Computed values

At the DFT (PBEsol) level, CuAgAl2Te4 (space group P1) (+3% biaxial strain in the (001) plane) shows a mean atomic volume of 29.5 Å3/atom.
At the PET-MAD-S 1.6+D3(BJ) (machine-learned potential) level, Al3Ga2InSb6 (space group R3) shows a mean atomic volume of 29.7 Å3/atom.
At the DFT (r2SCAN) level, Na2AgTl3S6 (space group C2/m) shows a mean atomic volume of 21.7 Å3/atom.
At the SOGGA level, Co4MoTa5 (space group P4/mmm) shows a mean atomic volume of 14.2 Å3/atom.
According to DFT (PBEsol), Ni3RuY4 (space group I4/mmm) (I4/mmm order with 50% unlike pairs) has a mean atomic volume of 18.6 Å3/atom.
According to MACE-MPA-0+D3(BJ) (machine-learned potential), BeMg3SeTe3 (space group Amm2) has a mean atomic volume of 28.2 Å3/atom.
At the DFT (PBEsol) level, Fe8ZnZr3 (space group R3m) (spins ferromagnetic) shows a mean atomic volume of 13.2 Å3/atom.
At the DFT (r2SCAN) level, Ca2CuO3 (space group Immm) (at 10 GPa) shows a mean atomic volume of 11.5 Å3/atom. In experiments on Ca2CuO3 (Immm) at ambient pressure, the volume is 12.56 Å³/atom (diffraction).
According to BEEF-vdW, MgHgSeTe (space group P3m1) has a mean atomic volume of 33.0 Å3/atom.
At the PET-MAD-S 1.6 (machine-learned potential) level, wurtzite indium monoarsenide (space group P63mc) (+1% uniaxial strain along [0001]) shows a mean atomic volume of 28.6 Å3/atom. As measured, unstrained InAs (F-43m) has a volume of 27.79 Å³/atom (diffraction).
According to SG4, O8Ti3Zr (space group Pm) (-2.4% uniaxial strain along [010]) has a mean atomic volume of 11.9 Å3/atom.
At the hybrid DFT (HSE06) level, Al2AsP (space group I-42d) shows a mean atomic volume of 21.6 Å3/atom.
According to PBEsol+D3(BJ), LiZnSeH (space group R-3m) (remark: doubtful: it relaxed to a cell whose proportions differ from the given one's by over 8%) has a mean atomic volume of 14.6 Å3/atom.
At the MACE-MPA-0 (machine-learned potential) level, MoPtTi2 (space group P4/mmm) shows a mean atomic volume of 15.8 Å3/atom.
According to SevenNet-l3i5+D3(BJ) (machine-learned potential), Cs2F5KOSn (space group I4mm) has a mean atomic volume of 20.0 Å3/atom.
At the hybrid DFT (HSE06) level, CdO7Si2Zr (space group C2) (-4.5% uniaxial strain along [100]) shows a mean atomic volume of 12.2 Å3/atom.